Simulation summary

ordered PbS0.75Se0.25 (space group No. 47), (001) biaxial strain, ε = -3.6% by PET-OMat-S (machine-learned potential) => volume 26.6 A^3/atom
2H-SiC by PET-OMat-S (machine-learned potential) (remark: without LO-TO splitting) => highest Γ-point phonon frequency 810 1/cm [lab value: SiC (3-layer polytype, F-43m): highest zone-centre phonon 795 cm⁻¹ (Raman)]
cubic SrSnO3 (space group Pm-3m), +2% uniaxial strain along [111], other dimensions held by DFT (PBE) => average nearest-neighbor distance 2.237 angstrom, minimum first-shell coordination distance d_min of Sr 2.908 angstrom, largest Sr–ligand distance in the first coordination shell 2.946 angstrom
WMoGe2Si2 (space group No. 38) by DFT (PBE) => lattice parameter a 4.642 angstrom, cell length b 4.647 angstrom, unit-cell parameter c 8.075 angstrom, mass per unit volume 9.177 g cm⁻³, average nearest-neighbor distance 2.648 angstrom, minimum first-shell coordination distance d_min of Mo 2.651 angstrom
InScAl2S6 (space group No. 8) by MACE-MPA-0+D3(BJ) (machine-learned potential) => lowest zone-centre optic mode frequency (negative when imaginary) 45.92 1/cm
MgEuCoAl3 (space group No. 51) by PBE+U => maximum local spin moment 6.720 μB
tetragonal CaTiO3, in the unit cell of SrTiO3 by DFT (LDA) => average nearest-neighbor distance 2.054 angstrom, average of the 12 shortest interatomic distances from the Ca site 2.740 angstrom
Au (space group No. 229) by DFT (PBEsol) => volume 17.4 A^3/atom [lab value: Au (Fm-3m): volume 16.96 Å³/atom (diffraction)]
K2MgH4 (space group No. 139), (001) biaxial strain, ε = +3.6% by LDA (VWN) => theoretical Eg (direct) 3.543 eV
Si2GeC (space group No. 115), uniaxial strain ε = -0.8% along [110] by DFT (PBE) => volume 15.3 A^3/atom
Ta2NbVO10 (space group No. 6) by DFT (PBEsol) => mh* (harmonic average over directions) 2.414 m₀
ordered Ga0.5Al0.5Sb (space group No. 115), at p = 4 GPa by BLYP => volume 29.4 A^3/atom
Ba3SnTa2O9 (space group No. 194) by DFT (PBEsol) => volume 16.1 A^3/atom
ordered Ge0.5Sn0.5O (space group No. 99) by DFT (LDA) (remark: doubtful: it includes the strain energy of another functional's geometry) => ΔEf -1.41 eV per atom
Al2InGaO6 (space group R3), at 4 GPa by DFT (PBEsol) => electron band mass 0.30 m₀
cubic perovskite SrNbO3 (space group No. 221) by DFT (r2SCAN) => compression modulus 190 GPa
CdHgS2 (space group Cm) by DFT (PBEsol) (remark: doubtful: the gap is so narrow that the bands may be crossed or inverted) => theoretical energy band gap 0.14 eV
GeZrO4 (space group No. 31) by DFT (r2SCAN) => mass per unit volume 5.677 g cm⁻³, average nearest-neighbor distance 1.941 angstrom, lattice parameter a 3.096 angstrom, cell length b 9.329 angstrom, unit-cell parameter c 4.615 angstrom, average of the 6 shortest interatomic distances from the Ge site 1.935 angstrom
EuCoAl4 (space group No. 51) by PBE+U => maximum local spin moment 6.710 μB
LuCu2InO4 (space group No. 164) by r²SCAN+D3(BJ) => G_VRH 38.29 GPa, VRH-averaged elastic modulus E 105.3 GPa, C11 197.6 GPa, C12 76.68 GPa, C13 108.1 GPa
Rb4GaVF12 (space group No. 164) by DFT (PBE) (remark: doubtful) => mh* (harmonic average over directions) 6.763 m₀
chalcopyrite AgGaSe2 (space group No. 122), uniaxial strain ε = +1.6% along [100] by PET-OMat-S (machine-learned potential) => total energy per atom referenced to zero strain 0.717 meV/atom, stress along the uniaxial loading direction (positive for tension) 0.546 GPa
HgMg3S3Se (space group P3m1) by DFT (r2SCAN) => G_VRH 18.29 GPa, VRH-averaged elastic modulus E 49.54 GPa, C11 82.53 GPa, C12 47.47 GPa, C13 39.40 GPa
Na4VF7 (space group P1) by PBE+U => volume 17.5 A^3/atom